First-principles data

Cs2Pb2STe2 (C2/m), neutral vacant Cs site, 28-atom host supercell | r2SCAN | calculated widest gap in the density of states around EF: 1.183 eV | calculated energy of the lowest unoccupied state relative to the highest occupied state: 0.000 eV
ZnSnO3 (R-3c) | PBEsol | CBM effective mass: 0.15 m_e
Mg3BN3 (P4/mmm), neutral B self-interstitial, 56-atom host supercell, chemical potentials taken from the elemental phases | AM05 (remark: doubtful: it includes the strain energy of another functional's geometry) | defect formation enthalpy ΔHf: 1.4 eV
AgCu6 (I4/mmm), In substituting for Ag, 1 in 5 | HSE06 | substitution energy E_sub: -0.2 eV
A15 Ta3Sn, substitutional Na impurity at the Ta site, 1 out of 24 | PBEsol | substitution energy E_sub: 2.3 eV
Pb2SeTe (Imma), substitutional Sb impurity at the Te site (site 2 of 2), x_Sb = 25% | r2SCAN | lattice constant a: 8.957 Å | unit-cell parameter b: 12.65 Å | average of the 6 shortest interatomic distances from the doping site: 3.117 Å | relative change in volume per atom: -1.718 %
α-Fe2O3 | PBEsol (remark: doubtful: the run may have ended in a false, metastable or unconverged electronic or spin state) | V/N: 8 Å3/atom [experiment: volume 10.09 Å³/atom (diffraction)]
TaO2I (Cmcm), sheet, 1 layer | rev-vdW-DF2 | CBM effective mass: 0.30 m_e